{"compound": "Ga4P2AsSb", "space_group": "I-42m", "method": "revM11", "calculated band-gap energy [eV]": 5.36}
{"compound": "PdAg", "space_group": "P-6m2", "method": "HSE", "remark": "doubtful: it includes the strain energy of another functional's geometry", "E − E(CuPt-type) [meV per atom]": 12.94}
{"compound": "CsGaH2", "space_group": "Cmcm", "method": "GGA-PBEsol", "bulk modulus B [GPa]": 19}
{"compound": "AgAuZnSiTe4", "space_group": "I-4", "method": "rev-vdW-DF2", "V/N [Å^3/atom]": 30.7}
{"compound": "calcium metastannate", "space_group": "Cmcm", "method": "r2SCAN0", "calculated minimum vertical band gap [eV]": 5.502}
{"compound": "TaPd", "space_group": "P4/nmm", "system": "uniaxially strained by +1.6% along [100], zero transverse strain", "method": "r²SCAN", "softest optical mode frequency at q = 0 (negative if unstable) [cm-1]": 128.6}
{"compound": "NaDyS2", "space_group": "R-3m", "system": "(11-20)-plane biaxial strain: +1%", "method": "r2SCAN+SOC", "magnetic moment [μ_B/atom]": 1.24}
{"compound": "trirutile magnesium ditantalate", "system": "(001)-plane biaxial strain: +1.5%", "method": "PET-OMat-S+D3(BJ) (machine-learned potential)", "E(ε) − E(0) [meV per atom]": 5.307, "avg. in-plane stress (+ = tension) [GPa]": 4.819}
{"compound": "Y2OH4", "space_group": "R-3m", "method": "r2SCAN+D3(BJ)", "ΔHf [eV/atom]": -1.45}
{"compound": "RbLiHgF6", "space_group": "P312", "method": "HSE03", "V/N [Å^3/atom]": 17.7}
{"compound": "TaNbCSe2", "space_group": "P3m1", "method": "rVV10", "elastic stiffness coefficient c33 [GPa]": 75.77, "elastic stiffness coefficient c44 [GPa]": 18.26, "Hill-averaged Poisson ratio": 0.239}
{"compound": "Ti2SSeTe2", "space_group": "P3m1", "method": "r2SCAN+D3(BJ)", "ΔHf [eV/atom]": -1.13}
{"compound": "MgCdZn3SSe4", "space_group": "Cm", "method": "GGA-PBEsol", "ΔHf [eV/atom]": -0.77}
{"compound": "zirconium orthogermanate", "space_group": "Cmmm", "system": "6 GPa", "method": "GGA-PBEsol", "remark": "without LO-TO splitting", "maximum zone-center phonon frequency (no LO-TO splitting) [cm-1]": 814, "experiment": "ZrGeO4 (I41/a) at ambient pressure: highest zone-centre phonon = 802 cm⁻¹ (powder, Raman spectroscopy)"}
{"compound": "brownmillerite Sr2In2O5", "system": "under biaxial strain of +2.4% in the (100) plane, other dimensions fixed", "method": "r²SCAN", "remark": "without LO-TO splitting", "maximum zone-center phonon frequency (no LO-TO splitting) [cm-1]": 631}
{"compound": "Hf2ZrNbN4", "space_group": "Pmmm", "method": "SevenNet-l3i5 (machine-learned potential)", "arithmetic mean of the Voigt and Reuss shear moduli [GPa]": 103.9, "E_VRH [GPa]": 276.5, "Hill-averaged Poisson ratio": 0.331, "longitudinal sound velocity vl (polycrystalline) [km s⁻¹]": 6.212, "polycrystalline transverse sound velocity [km s⁻¹]": 3.126, "Debye characteristic temperature from elastic data [K]": 460.3}
{"compound": "Ta2VAlN2", "space_group": "P4/nmm", "method": "PBEsol+DMFT", "largest local d moment surviving at long times in the paramagnet [Bohr magnetons]": 0.214, "highest instantaneous on-site magnetic moment of the d electrons [Bohr magnetons]": 1.814, "quasiparticle mass enhancement": 1.120}
{"compound": "Sn4PbGeSi2", "space_group": "Cm", "system": "(001)-plane biaxial strain: -1.5%", "method": "HSE", "calculated band-gap energy [eV]": 0.00}
{"compound": "Sr2PdZn", "space_group": "R3m", "method": "r2SCAN+SOC", "density of states N(E) averaged over approximately EF ± 0.2 eV [states/eV per atom]": 0.574, "average Fermi velocity [10⁵ m/s]": 5.345}
{"compound": "CuGa3P2Se2", "space_group": "P-4m2", "method": "PET-OMAD-S (machine-learned potential)", "elastic stiffness coefficient c44 [GPa]": 48.09, "Hill-averaged Poisson ratio": 0.289, "longitudinal sound velocity vl (polycrystalline) [km s⁻¹]": 4.963, "polycrystalline transverse sound velocity [km s⁻¹]": 2.703, "Debye characteristic temperature from elastic data [K]": 326.6}
{"compound": "MgMnPt2", "space_group": "Pmmm", "system": "4.5 GPa", "method": "TASK", "density of states N(E) averaged over approximately EF ± 0.4 eV [states/eV per atom]": 0.245, "maximum local spin moment [Bohr magnetons]": 4.255}
{"compound": "RbYSe2", "space_group": "R-3m", "method": "DD-PBE0", "calculated minimum vertical band gap [eV]": 3.881}
{"compound": "B2 PdIn", "system": "(111)-plane biaxial strain: -2%", "method": "PET-MAD-S 1.6 (machine-learned potential)", "E(ε) − E(0) [meV per atom]": 9.156, "avg. in-plane stress (+ = tension) [GPa]": -4.170}
{"compound": "HfIrCu", "space_group": "Cmcm", "system": "-2.25% biaxial strain in the (010) plane, other dimensions held", "method": "r²SCAN", "softest optical mode frequency at q = 0 (negative if unstable) [cm-1]": 87.78}
{"compound": "ScCu4Cd", "space_group": "F-43m", "system": "(110)-plane biaxial strain: +1.2%", "method": "r²SCAN", "V/N [Å^3/atom]": 14.5}
{"compound": "CdSiPBi", "space_group": "I2_12_12_1", "method": "MACE-MPA-0 (machine-learned potential)", "remark": "doubtful: it relaxed to a cell whose proportions differ from the given one's by over 8%; without LO-TO splitting", "maximum zone-center phonon frequency (no LO-TO splitting) [cm-1]": 373}
{"compound": "KTlSn2Br6", "space_group": "R3", "method": "MACE-MPA-0 (machine-learned potential)", "ΔHf [eV/atom]": -1.16}
{"compound": "K2SrMg2S4", "space_group": "C2/m", "method": "MACE-MPA-0 (machine-learned potential)", "V/N [Å^3/atom]": 28.0}
{"compound": "In2AsSb", "space_group": "Pmm2", "method": "PET-OMAD-S (machine-learned potential)", "remark": "without LO-TO splitting", "maximum zone-center phonon frequency (no LO-TO splitting) [cm-1]": 211}
{"compound": "Ga2Te2BrI", "space_group": "Cm", "method": "optPBE-vdW", "bulk modulus B [GPa]": 13}
{"compound": "AsF3", "space_group": "Ama2", "method": "MACE-MPA-0+D3(BJ) (machine-learned potential)", "remark": "doubtful: it relaxed to a cell whose proportions differ from the given one's by over 8%", "V/N [Å^3/atom]": 18.1}
{"compound": "La4Lu2O9", "space_group": "P-3m1", "method": "r²SCAN", "V/N [Å^3/atom]": 15.2}